Pd2B (Pnnm, no. 58) (under uniaxial strain of -1% in the [001] direction) was studied in HSE06, where its average volume per atom equals 12.5 Å^3/atom. Experiment gives unstrained Pd2B (Pnnm) a volume of 12.47 Å³/atom (diffraction). Within HISS, SrCrF6 (P312, no. 149) is found to have an average volume per atom of 15.7 Å^3/atom. When SrCrF6 (R-3m) is measured, the volume is 12.52 Å³/atom (diffraction). ordered Cd0.4Hg0.4Zn0.2Se (Cm, no. 8) was studied in LC-ωPBE, where its theoretical lowest direct bandgap equals 5.359 eV. HfZr2SiC4 (P3m1, no. 156) (biaxially strained by +1.5% in the (11-20) plane) was studied in PBEsol, where its frequency of the lowest Γ-point optical mode (negative values denote imaginary frequencies) equals 40.57 1/cm. Within r2SCAN, Ba4SrAu2S7O (Cm, no. 8) is found to have a density of 5.306 g/cc, a mean NN distance of 2.516 Å, a cell parameter a of 12.81 Å, a cell length b of 9.614 Å, a unit-cell edge length c of 8.103 Å and a conventional-cell β of 127.1 °. Within PBEsol, Ge3Sn3Se2Te4 (C2/m) is found to have an average volume per atom of 26.8 Å^3/atom. Within r2SCAN, TiNbVBi (I4/mmm) is found to have an average volume per atom of 18.2 Å^3/atom. Zr4As3PTe2Se2 (P1, no. 1) was studied in MACE-MPA-0 (machine-learned potential), where its average volume per atom equals 21.8 Å^3/atom. Within SevenNet-l3i5 (machine-learned potential), KAg2PS4 (I-42m) is found to have an average volume per atom of 23.5 Å^3/atom. In experiments on KAg2PS4 (I-42m), the volume is 22.56 Å³/atom (diffraction). Within PBEsol, KLi4CuO2Se (P4/mmm) is found to have a B0 of 45 GPa. Within r²SCAN+D3(BJ), Cd2Sc3InO8 (R-3m, no. 166) (biaxially strained by -2.4% in the (0001) plane) is found to have a theoretical lowest direct bandgap of 3.131 eV. Ca3PbS4 (P4/mmm, no. 123) was studied in PBEsol, where its vt (polycrystal) equals 3.038 km s⁻¹ and its elastic Debye temperature θD equals 351.2 K. Within LMBJ, Ba4ZnCuO6 (C2/m, no. 12) is found to have a maximum spin magnetic moment on a single atom of 0.653 μ_B. Within HSE06, GeZr2S3Se3 (P3m1, no. 156) (remark: doubtful: it includes the strain energy of another functional's geometry) is found to have a formation energy of -1.13 eV/atom. Within SG4, Cu3C (P6_322, no. 182) (remark: without LO-TO splitting) is found to have an ω_max(Γ) of 640 1/cm. Within HSE06, LaTaSbO (P4/nmm, no. 129) is found to have a formation energy of -1.79 eV/atom. Ti2W2N3 (I4/mmm) was studied in r2SCAN, where its average volume per atom equals 10.7 Å^3/atom. AlTlSb2 (I-42d, no. 122) was studied in PET-MAD-S 1.6 (machine-learned potential), where its frequency of the lowest Γ-point optical mode (negative values denote imaginary frequencies) equals 34.83 1/cm. Within WC, CuScCl4 (I-4, no. 82) is found to have a theoretical lowest direct bandgap of 2.316 eV. Within MACE-MPA-0 (machine-learned potential), Sr2YAuO6 (Fm-3m, no. 225) (remark: without LO-TO splitting) is found to have an ω_max(Γ) of 724 1/cm. Within PET-MAD-S 1.6 (machine-learned potential), Ag2ZnSnSe3S (Cm) is found to have an average volume per atom of 25.4 Å^3/atom. Ba4GeP (P4/mmm) was studied in PBEsol, where its frequency of the lowest Γ-point optical mode (negative values denote imaginary frequencies) equals 32.07 1/cm. CdSc2S4 (P-42m, no. 111) was studied in N12, where its formation energy equals -1.21 eV/atom. ordered Hg0.5Zn0.5Te (P-4m2, no. 115) (biaxially strained by +1.5% in the (001) plane) was studied in evGW@r²SCAN, where its theoretical lowest direct bandgap equals 0.953 eV.